Q: What does HSE06 hybrid DFT give for hexagonal Ti4In3 (P6/mmm)?
A: The computed band gap is 0.00 eV.

Q: What does r²SCAN0 give for tetragonal KLiCdSe2 (I-4m2) (constrained to the KLiMgSe2 lattice)?
A: The computed band gap is 3.32 eV.

Task: estimate the HSE06 hybrid DFT result for cubic ScZnNiIn (F-43m).
Answer: computed band gap 0.00 eV

Task: estimate the DFT (PBEsol) result for trigonal BaCo2O6 (P-31m).
Answer: computed band gap 0.00 eV

Q: What does HSE06 hybrid DFT give for GeSb2S4 (R-3m) (-2% biaxial strain in the (0001) plane)?
A: The computed band gap is 0.76 eV.

Q: What does vdW-DF3-opt1 give for tetragonal RuPd2NiGe2 (P-4m2)?
A: The computed band gap is 0.00 eV.

Q: What does DD-PBE0 give for cubic Cs2HgTe (Fm-3m)?
A: The computed band gap is 2.61 eV.

Task: estimate the AM05 result for Zr4Bi3AsSe4 (Cm).
Answer: computed band gap 0.00 eV

Task: estimate the HSEsol result for monoclinic Na6Al2AsP3 (Cm).
Answer: computed band gap 1.99 eV

Task: estimate the sX-LDA result for tetragonal RbHI2 (I4/mcm) (constrained to the CsHI2 lattice).
Answer: computed band gap 4.17 eV

Task: estimate the DFT-LDA result for tetragonal ZrSnO4 (I-4m2) (ε_biax = +2.4% in the (001) plane, all other strains zero).
Answer: computed band gap 2.82 eV

Q: What does r²SCAN-L give for Z phase (TaCrN) (ε_biax = +1% in the (100) plane, all other strains zero)?
A: The computed band gap is 0.00 eV.

Task: estimate the HSE06 hybrid DFT result for tetragonal BaMgSiSn2 (I-4m2).
Answer: computed band gap 0.00 eV

Task: estimate the optB88-vdW result for trigonal In3P2As (P-3m1) (uniaxial [0001] strain of -1%).
Answer: computed band gap 0.00 eV

When SrPtAs (P63/mmc) is measured, the band gap is 0 eV (a metal, no gap).
Q: What does HSE12s give for hexagonal SrPtAs (P63/mmc)?
A: The computed band gap is 0.00 eV.

Task: estimate the rev-vdW-DF2 result for tetragonal NiCuIn4 (P4/mmm).
Answer: computed band gap 0.00 eV